At the GGA-PBE level, the (100) surface of orthorhombic MgGeN2 (space group Pna21) (5.6 Å film) shows an E_vac − E_VBM of 4.9 eV.
According to GGA-PBE, the ordered Ge0.5Si0.5O2(001) surface (space group #14) (9.4 Å film) has an avg. NN distance r_NN of 1.736 Å, a film thickness measured between the outermost atomic centers of 8.878 Å and a minimum atomic pair distance r_min of 1.639 Å.
According to DFT-LDA, a sheet of MoPBr (space group P63mc) (2 layers) has a cleavage energy of 0.9 J m-2.
According to GGA-PBEsol, a (10-10) slab of cadmium monosulfide (CdS) (space group #194) (9.9 Å film) has an E_vac − E_VBM of 5.7 eV. In experiments on CdS (P63mc), the ionisation energy is 7.21 eV.
According to SevenNet-l3i5 (machine-learned potential), the (11-20) surface of ZnPbNP (space group P3m1) (7.5 Å film) has a specific surface energy of 0.4 J m-2.
According to HSE06@PBE, anatase hafnium(IV) oxide has a computed maximum bandgap in the neighbourhood of the Fermi energy of 6.245 eV and a computed electronic gap between occupied and empty levels of 6.245 eV. In experiments on HfO2 (monoclinic, P21/c), the band gap is 5.7 eV.
At the GGA-PBEsol level, In2AlP3 (space group #9) shows an E_f of -0.3 eV atom⁻¹.
At the PBE+D3(BJ) level, Se replacing S (site 2 of 3) in Sb2STe2 (space group #156) (1 in 9) shows a lattice parameter along the a axis of 4.152 Å, a unit-cell edge length c of 28.85 Å, a doped-site bond distance d_avg, averaged over the 3 nearest neighbours of 2.844 Å and a relative change in volume per atom of 0.560 %.
According to GGA-PBE, Ga replacing Sn (site 1 of 2) in HfSn2SiO8 (space group #35) (1 in 8) (remark: doubtful: it includes the strain energy of another functional's geometry) has a substitution energy E_sub of 0.5 eV.
According to r2SCAN meta-GGA, wurtzite boron monophosphide (space group #186) has a computed minimum direct band gap of 2.937 eV. When BP (F-43m) is measured, the smallest direct gap is 4.25 eV (film, photo- and electroreflectance).
According to DFT-LDA, an isolated sheet of TiCrCl6 (space group #5) (1 layer) has a maximum atom-resolved spin moment of 2.855 μ_B.
At the PET-OMat-S (machine-learned potential) level, a neutral Cd vacancy in BaCd2Sb2 (space group #164) (30-atom cell, from the pure elements) shows a formation energy E_f of 1.4 eV.
According to PET-MAD-S 1.6+D3(BJ) (machine-learned potential), Bi2Sb2STe5 (space group #12) has an E_f of -0.2 eV atom⁻¹.
At the DFT-LDA level, a (10-10) slab of tantalum heminitride (Ta2N) (space group #164) (8.1 Å film) (remark: doubtful: it includes the strain energy of another functional's geometry) shows a specific surface energy of 3.6 J m-2.
According to GGA-PBE, Sb replacing Sn in ordered Sn0.25Si0.25Ge0.5 (space group #156) (25% Sb) has a lattice parameter along the a axis of 4.172 Å, a unit-cell edge length c of 6.881 Å, a doped-site bond distance d_avg, averaged over the 4 nearest neighbours of 2.665 Å and a relative change in volume per atom of 0.485 %.
At the SevenNet-l3i5 (machine-learned potential) level, the (111) surface of CaSr3 (space group Pm-3m) (10.2 Å film) shows a specific surface energy of 0.1 J m-2.
At the SCAN level, a neutral O vacancy (site 5 of 6) in ordered Hf0.25Zr0.75O2 (space group #38) (24-atom cell) shows a computed maximum bandgap in the neighbourhood of the Fermi energy of 3.048 eV and a computed electronic gap between occupied and empty levels of 1.321 eV.
At the revPBE+D3(BJ) level, MgCd2ZnTe4 (space group #8) (remark: doubtful: it includes the strain energy of another functional's geometry) shows an E_f of -0.4 eV atom⁻¹.
At the HSE06 hybrid DFT level, the wurtzite mercury(II) selenide(11-20) surface (4.3 Å film) shows a computed minimum direct band gap of 2.204 eV. When bulk HgSe (F-43m) is measured, the band gap is 0.0 eV (zero-gap material).
According to PET-OMat-S+D3(BJ) (machine-learned potential), an isolated sheet of diantimony trisulfide (Sb2S3) (space group #164) (1 layer) has a cleavage energy of 0.3 J m-2.
According to GGA-PBE, ordered TiSi0.5Ge0.5 (space group #12) has a lowest zone-center optical phonon frequency (negative if imaginary) of 69.51 cm^-1.
According to GGA-PBE, a (001) surface slab of FeMoSi2 (about 9 Å thick (on the ordered crystal's own axes), with Cr for the outermost Mo) has a work function of 4.1 eV.
According to GGA-PBEsol, a neutral H interstitial in Mg4HfTiO8 (space group #12) (28-atom cell) has a computed electronic gap between occupied and empty levels of 0.000 eV.
At the HSE06 hybrid DFT level, a sheet of BiSbTe3 (space group R3m) (3 layers) shows a computed VBM–CBM gap of 0.6 eV.